Simulation summary

When rhombohedral ordered NiSi₀.₂₅Ge₀.₇₅ (R3, rhombohedral) is calculated with r2SCAN meta-GGA (remark: doubtful: it includes the strain energy of another functional's geometry), the formation energy is -0.13 eV/atom.

We ran DFT (PBE) on β-Ge3N4 (P63/m) (+3% uniaxial strain along [0001], other dimensions held) and found that its harmonic mean of the directional hole effective masses is 1.480 m_0, its total energy per atom referenced to zero strain is 12.71 meV per atom and its applied uniaxial stress (σ > 0 for tension) is 10.28 GPa.

When a 2D form of SnTaSe₄ is calculated with DFT (PBE), the density of electronic states g(E) within roughly 0.2 eV on either side of the Fermi level is 0.445 states/eV per atom.

When cubic TiSrO₃ (Pm-3m, cubic) (in the SrFeO₃ lattice) is calculated with r2SCAN meta-GGA, the bulk modulus B is 248 GPa. In the lab, unstrained TiSrO3 (cubic perovskite, Pm-3m) shows a bulk modulus of 174.2 GPa (calculated from measured elastic constants).

We ran DFT (PBEsol) on orthorhombic SnHfS₄ (Cmmm, orthorhombic) (ε_biax = +0.75% in the (001) plane) and found that its computed electronic band gap is 0.00 eV.

When tetragonal ordered In₀.₄Ga₀.₆Sb (I-4m2, tetragonal) (ε_biax = +0.8% in the (001) plane) is calculated with DFT (PBEsol), the mean atomic volume is 31.1 Å³ per atom.

We ran PET-OMat-S (machine-learned potential) on L12 Pt₃Ag (Pm-3m, cubic) and found that its G_Hill is 56.61 GPa, its VRH-averaged elastic modulus E is 154.6 GPa, its elastic constant C11 is 235.1 GPa, its elastic constant C12 is 169.5 GPa and its elastic constant C44 is 81.62 GPa.

We ran DFT (PBE) on tetragonal SnZrO₄ (P-4m2, tetragonal) and found that its mean atomic volume is 11.8 Å³ per atom.

We ran GFN1-xTB (tight binding) on SnGe7Si4 (Cm) (remark: doubtful: so small a gap may close between the k-points) and found that its computed electronic band gap is 0.06 eV.

We ran DFT-LDA on Ti5RuAlC3 (R3m) and found that its formation energy is -0.75 eV/atom.

We ran DFT-LDA on monoclinic TaInS₂Se₂ (Pm, monoclinic) (remark: doubtful: it includes the strain energy of another functional's geometry) and found that its formation energy is -0.67 eV/atom.

When cubic AgLa (Pm-3m, cubic) is calculated with DFT-LDA, the mean atomic volume is 25.5 Å³ per atom. Experimentally, it has a volume of 26.58 Å³/atom (diffraction).

We ran PET-OMat-S (machine-learned potential) on trigonal Cd₂MgSSe₂ (P-3m1, trigonal) and found that its lowest optical phonon frequency at Γ (imaginary shown as negative) is 48.01 cm-1.

When KBiZr2O6 (Pmm2) (at 7.5 GPa) is calculated with DFT (PBEsol), the lattice parameter a is 4.021 angstrom, the cell length b is 8.201 angstrom, the c lattice constant is 4.127 angstrom, the mass density is 6.423 g/cm3, the ⟨dNN⟩ is 2.118 angstrom and the avg. NN distance at the Zr site (6 neighbors) is 2.066 angstrom.

We ran DFT (PBE) on wurtzite InSb and found that its mass density is 5.379 g/cm3, its ⟨dNN⟩ is 2.871 angstrom, its lattice parameter a is 4.680 angstrom, its c lattice constant is 7.701 angstrom and its avg. NN distance at the Sb site (4 neighbors) is 2.873 angstrom. Measurements on InSb (P63mc) find a = 4.571, c = 7.522 Å (nanostructure, X-ray diffraction). Measurements on InSb (cubic -43m, F-43m) find a density of 5770 kg/m³.

When tetragonal AuBr (P4₂/ncm, tetragonal) is calculated with PET-MAD-S 1.6+D3(BJ) (machine-learned potential), the elastic constant C44 is 9.76 GPa and the ν_VRH is 0.334.

We ran rev-vdW-DF2 on La2Zn17 (R-3m) and found that its density of electronic states g(E) within roughly 0.4 eV on either side of the Fermi level is 0.260 states/eV per atom.

We ran PET-OMAD-S (machine-learned potential) on tetragonal MoZrN₂ (P4/mmm, tetragonal) and found that its elastic constant C44 is 83.03 GPa, its ν_VRH is 0.308, its longitudinal wave speed cL in a polycrystal is 7.411 km/s, its shear sound speed (polycrystalline) is 3.907 km/s and its elastic-constant Debye temperature TD is 589.4 K.

When Y3ScO6 (R3) is calculated with PBE0, the computed electronic band gap is 6.86 eV.

We ran EAM (force field) on monoclinic Al₂NiCo (P2₁, monoclinic) (uniaxially strained by -3% along [100], zero transverse strain) and found that its total energy per atom referenced to zero strain is 9.758 meV per atom and its applied uniaxial stress (σ > 0 for tension) is -10.02 GPa.

When tetragonal Nb₃W (P4/mmm, tetragonal) (ε_biax = +1.6% in the (100) plane) is calculated with DFT (PBE), the density of electronic states g(E) within roughly 0.2 eV on either side of the Fermi level is 1.056 states/eV per atom.

We ran DFT-LDA on Mg2Cu4S3Te3 (P3m1) and found that its computed electronic band gap is 0.00 eV.

When CsCl-type LiHg (Pm-3m) (+1.5% uniaxial strain along [110], other dimensions held) is calculated with DFT (PBEsol), the density of electronic states g(E) within roughly 0.2 eV on either side of the Fermi level is 0.299 states/eV per atom, the average electron speed at the Fermi level is 12.02 10⁵ m/s, the total energy per atom referenced to zero strain is 0.810 meV per atom and the applied uniaxial stress (σ > 0 for tension) is 1.137 GPa.

When trigonal ordered Cd₀.₅Hg₀.₅Te (P3m1, trigonal) is calculated with B3LYP, the computed electronic band gap is 0.81 eV.